Computed values

| Crystal | Symmetry | Case | Method | Remark | Volume [Å³/atom] | measured |
|---|---|---|---|---|---|---|
| tetragonal InYLi2O4 | I-4m2 | - | SevenNet-l3i5 (machine-learned potential) | - | 12.2 | - |
| ZrNbSi4 | Amm2 | - | SevenNet-0 (machine-learned potential) | - | 16.1 | - |
| NiSi2 | Fm-3m | -1.5% uniaxial strain along [110] | DFT (PBEsol) | - | 13.1 | unstrained NiSi2 (Fm-3m): volume 13.17 Å³/atom (diffraction) |
| cubic Ag7Li | Fm-3m | - | DFT (PBEsol) | - | 16.6 | - |
| orthorhombic ordered Sn0.25Ge0.25Si0.5O2 | Cmmm | at a pressure of 20 GPa | rigid-ion Morse (force field) | - | 8.9 | - |
| Sr2HfSnO6 | P4/mmm | - | DFT (PBE) | - | 14.1 | - |
| rutile VO2 | P42/mnm | -1% uniaxial strain along [001] | DFT (PBEsol) | - | 9.7 | unstrained VO2 (P42/mnm): volume 9.77 Å³/atom (diffraction) |
| NbMoN2 | P-3m1 | -2% uniaxial strain along [0001] | DFT-LDA | - | 10.0 | - |
| ThCr2Si2-type Pd2SrSb2 | - | biaxially strained by -0.75% in the (001) plane | DFT (PBEsol) | - | 23.0 | - |
| monoclinic Ga7P4Sb3 | Cm | biaxially strained by +0.75% in the (001) plane | DFT (PBE) | - | 24.6 | - |
| tetragonal Ti5C2N3 | I4/mmm | biaxially strained by +0.5% in the (110) plane | DFT (PBEsol) | - | 9.6 | - |
| MgCdZnO3 | P3m1 | - | PBE+D3 | - | 13.6 | - |
| hexagonal MoW5N6 | P-6m2 | biaxially strained by +0.5% in the (0001) plane | DFT (PBE) | - | 10.4 | - |
| rutile-type SiO2 | - | at a pressure of 9 GPa | MACE-MPA-0 (machine-learned potential) | - | 7.9 | SiO2 (P42/mnm) at ambient pressure: volume 7.77 Å³/atom (diffraction) |
| tetragonal Sn2Sr2O5Te | I422 | at a pressure of 2 GPa | DFT (PBEsol) | doubtful | 16.1 | - |
| trigonal TiSiC2 | P3m1 | biaxially strained by -1% in the (11-20) plane | MACE-MPA-0+D3(BJ) (machine-learned potential) | - | 11.4 | - |
| Pd | - | - | DFT (PBE) | - | 15.5 | volume 14.71 Å³/atom (diffraction) |
| hexagonal NbLuSe4 | P-6m2 | - | DFT-LDA | - | 22.4 | - |
| monoclinic ordered TlCuCl1.5Br1.5 | Cm | - | PET-OMat-S (machine-learned potential) | - | 28.1 | - |
| rhombohedral TaTiC | R3m | - | r2SCAN meta-GGA | - | 13.6 | - |
| orthorhombic ordered SrZr0.5Ti0.5O3 | Amm2 | - | DFT (PBEsol) | - | 13.2 | - |
| orthorhombic PHF2 | P2_12_12_1 | at a pressure of 1.5 GPa | DFT-LDA | - | 10.2 | - |
| trigonal PbSbAsO6 | P312 | - | MACE-MPA-0 (machine-learned potential) | - | 14.3 | - |
| KNaCl2 | P-3m1 | +1.5% biaxial strain in the (0001) plane | rev-vdW-DF2 | - | 26.9 | - |